Crystal	Symmetry	Case	Functional	Remark	Result	experiment
monoclinic MgTi2Te4 (magnesium titanium telluride)	C2/m	-	r2SCAN, with independent particles	-	film extinction coefficient at 248 nm 1.74; refractive index n of the film at 248 nm 2.08	-
orthorhombic SrSCl	Cmce	-	HSE06	-	calculated band gap 3.03 eV	-
monoclinic SrLaNiRuO6	Pc	-	r2SCAN+DMFT at 600 K with no U on the anions, paramagnetic, at long wavelengths	-	DMFT refractive index n in the long-wavelength limit 2.779	-
hexagonal La2O3	-	-	r²SCAN	without LO-TO splitting	maximum zone-center phonon frequency (no LO-TO splitting) 441 cm⁻¹	highest zone-centre phonon = 408 cm⁻¹ (single crystal, Raman spectroscopy)
triclinic CaNbO4 (calcium niobium oxide)	P-1	(011) surface	r²SCAN	may be polar	surface energy σ 0.88 J m-2	-
tetragonal AgGa5Te8 (silver gallium telluride)	P-42m	-	r2SCAN+rVV10	-	E_form -0.35 eV per atom	-
isokite (CaMg(PO4)F)	-	-	r²SCAN	-	E_form -3.23 eV per atom	-
orthorhombic InSn2S4 (indium tin sulfide)	Cmmm	-	r2SCAN+rVV10	-	average volume per atom 23.8 Å³ per atom	-
monoclinic Hf2Zr3N4 (hafnium zirconium nitride)	C2/m	-	r²SCAN	-	E_form -1.74 eV per atom	-
triclinic HgIn6Te4 (mercury indium telluride)	P-1	-	r2SCAN+rVV10	-	total magnetic moment per atom 0.00 μB/atom	-
monoclinic Cu2Te (copper telluride)	C2/m	-	Boltzmann equation in r2SCAN+rVV10	-	ratio of coherence conductivity κc to total lattice thermal conductivity κL at 300 K (BTE with the r2SCAN functional) 11.28 %; r2SCAN+vdW average phonon linewidth-to-frequency ratio at 300 K 5.7 %	-
Li3La2Ni2	Cmmm	-	r²SCAN	-	modulus of rigidity 13 GPa; tensile modulus 33 GPa	-
EuGe2-type CaSi2 (10-11) surface	-	-	r²SCAN	-	surface energy σ 0.80 J m-2	-
NaLa2RuO6	P21/c	-	r²SCAN	-	E_form -2.65 eV per atom	-
Sr2GaGeP	P21/m	-	BSE on r2SCAN	-	P K-edge linear dichroism 0.20 Mb; Bethe-Salpeter exciton binding energy Eb of the first P 1s absorption peak -1.2 eV	-
monoclinic Pd4AuB (palladium gold boride)	C2/m	(31-1) surface	r²SCAN	-	E_vac − EF 4.88 eV	-